First-principles data

rev-vdW-DF2 gives AlGeTe (R3̄m) a hole eff. mass (directional harmonic avg.) of 0.171 mₑ, a polycrystalline shear modulus in the Voigt-Reuss-Hill approximation of 19.43 GPa, a Young's modulus E in the Hill approximation of 47.89 GPa, a C11 of 83.85 GPa and a C12 of 21.55 GPa. HSE06 predicts that GaNi₂Pd (P4/mmm) (remark: doubtful: it relaxed to a cell whose proportions differ from the given one's by over 8%) has a D(E) averaged from about 0.2 eV below to about 0.2 eV above EF of 0.244 states/eV per atom, a degree of spin polarisation around EF of 7.64 % and a maximum local spin moment of 0.791 μ_B. PBEsol gives O₆OsRuSr (P312) a polycrystalline transverse sound velocity of 2.421 km s⁻¹ and a θD from elastic constants of 338.0 K. PBEsol gives Co₂FeNPd (P4/mmm) ([110]–[001] shear strain: +3.38%) a wavenumber of the lowest-lying optical phonon at the Brillouin zone centre (negative if imaginary) of 112.0 1/cm. PET-MAD-S 1.6 (machine-learned potential) gives As₂SSc₃ (Immm) (under 20 GPa) (remark: without LO-TO splitting) an ω_max(Γ) of 370 1/cm. r2SCAN+rVV10 gives AlBa₂Cd₂GaZn₄ (Amm2) a D(E) averaged from about 0.2 eV below to about 0.2 eV above EF of 0.435 states/eV per atom. PET-OMat-S (machine-learned potential) gives Mg2La3Ag (P4/mmm) a wavenumber of the lowest-lying optical phonon at the Brillouin zone centre (negative if imaginary) of 54.78 1/cm. PBEsol predicts that ZnS (R3m) (+1.5% biaxial strain in the (0001) plane) has a wavenumber of the lowest-lying optical phonon at the Brillouin zone centre (negative if imaginary) of 56.46 1/cm. HSE06 predicts that CY₃ (R3̄c) (at the lattice parameters of Y₃O) has a D(E) averaged from about 0.2 eV below to about 0.2 eV above EF of 1.084 states/eV per atom. OFR2 predicts that AgAuCa₂ (P4/mmm) has an E_f of -0.50 eV/atom. SOGGA11-X predicts that Mg₅Se₃Te₂ (Imm2) has a calculated min. direct gap of 4.496 eV. TM predicts that Cu (copper) (Im3̄m) has a calculated energy gap of 0.00 eV. Experimentally, Cu (Fm-3m) has a band gap of 0 eV (a metal, no gap).